Compound; Space group; Case; Functional; Remark; Result; observed
ordered MnSi0.5Ge0.5; P21; +3.38% shear, axes [100] and [010]; MACE-MPA-0 (machine-learned potential); -; "energy relative to the unstrained structure 4.255 meV atom⁻¹; shear stress 3.204 GPa"; -
NbRbO3; P4mm; -; PBE; -; volume 17 A^3/atom; NbRbO3 (P-1): volume = 17.24 Å³/atom (diffraction)
ZrCoLu2O6; Fm-3m; -; PBE; doubtful; volume 12 A^3/atom; -
Pb4SSeTe2; Pm; -; r2SCAN; -; "lattice constant a 7.559 angstrom; b-axis length 4.363 angstrom; cell length c 8.138 angstrom; density 7.394 g/cm3; mean nearest-neighbour distance 2.928 angstrom; interaxial angle β in the conventional cell 90.05 deg"; -
Pt2Pd2GeSi; Cm; -; PBEsol; -; volume 16 A^3/atom; -
CSi2; Imm2; -; PBEsol; -; average DOS within approximately ±0.2 eV of the Fermi level 0.136 states/eV per atom; -
Ag2PbO2; C2/c; -4.5% biaxial strain in the (001) plane, other dimensions held; GLLB-SC; -; electron band mass 0.51 m0; -
Gd2SCl4; C2/c; -; PBE+U; -; "lattice constant a 15.43 angstrom; b-axis length 6.425 angstrom; cell length c 6.974 angstrom; interaxial angle β in the conventional cell 98.00 deg"; -